Computed values

MgHCl (P6$_3$/mmc), +2.25% biaxial strain in the (11-20) plane by LDA -> electron effective mass 0.37 electron masses
NaNbWO$_6$ (P$\bar{4}$2$_1$m) by r²SCAN (remark: doubtful) -> electron effective mass 0.90 electron masses
CaAg$_2$SnS$_4$ (I$\bar{4}$2m) by EV93 -> electron effective mass 0.33 electron masses
Al$_2$OTe$_2$ (Imm2) by rMGGAC -> electron effective mass 0.43 electron masses
RbMgAuTe2 (Cmme) by r²SCAN (remark: doubtful) -> electron effective mass 0.36 electron masses
O (Cmme) by optB88-vdW -> electron effective mass 0.56 electron masses
PbH$_3$Cl (Cmc2$_1$) by r2SCAN+D3(BJ) -> electron effective mass 0.42 electron masses
ZnGa$_2$S$_4$ (P$\bar{3}$m1), on the lattice of ZnIn2S4 by r2SCAN+D3(BJ) -> electron effective mass 0.23 electron masses
zinc-blende CdSe, +1.6% biaxial strain in the (110) plane by SCAN -> electron effective mass 0.08 electron masses; vs expt.: CdSe (F-43m): electron mass 0.119 m_e (film, doped, 10.5 nm, 4.2 K, cyclotron resonance)
Hf$_2$Pd$_2$GaBi (P$\bar{4}$m2) by PBEsol (remark: doubtful: the gap is so narrow that the bands may be inverted) -> electron effective mass 0.36 electron masses
Sn3TeSeS4, 2D sheet by r²SCAN (remark: doubtful) -> electron effective mass 0.35 electron masses
SrZnO$_2$ (R$\bar{3}$m) by AM05 -> electron effective mass 0.52 electron masses